orthorhombic NbCoMo4 (Cmm2), in the NbWMo4 lattice
functional: optB88-vdW
total magnetic moment per atom: 0.2 Bohr magnetons per atom

stannite copper manganese tin sulfide (I-42m), biaxial ε_∥ = +1.5%, (110) plane
functional: BEEF-vdW
total magnetic moment per atom: 0.6 Bohr magnetons per atom
experiment: unstrained Cu2MnSnS4 (I-42m): saturation moment per atom = 0.5875 μB (in a saturating field, 1.4 K, vibrating-sample magnetometry)

cubic MnPd2Pb (Fm-3m)
functional: LDA
total magnetic moment per atom: 1.1 Bohr magnetons per atom

cubic V4SiSe8 (F-43m)
functional: LDA
total magnetic moment per atom: 0.1 Bohr magnetons per atom

τ-MnAl (P4/mmm)
functional: HSE06
total magnetic moment per atom: 1.8 Bohr magnetons per atom

rhombohedral RhCo4 (R-3m)
functional: HSE06
total magnetic moment per atom: 1.7 Bohr magnetons per atom

orthorhombic CaIrFeGe2 (F222)
functional: LDA
total magnetic moment per atom: 0.2 Bohr magnetons per atom

tetragonal Co2Ni4In2BC (I4/mmm), in the Ir2Ni4In2BC lattice
functional: r2SCAN+rVV10
total magnetic moment per atom: 0.3 Bohr magnetons per atom

orthorhombic copper metasilicate (Pmma), uniaxially strained by +3% along [010]
functional: r2SCAN+D3(BJ)
remark: not the ground state
total magnetic moment per atom: 0.2 Bohr magnetons per atom

cubic RuNiMgGa (F-43m), in the RuNiZnGa lattice
functional: LAK
total magnetic moment per atom: 0.0 Bohr magnetons per atom

L10 CrPt
functional: LDA
total magnetic moment per atom: 0.0 Bohr magnetons per atom

Cd2CuZnO4 (P-42m)
functional: HSEsol
total magnetic moment per atom: 0.1 Bohr magnetons per atom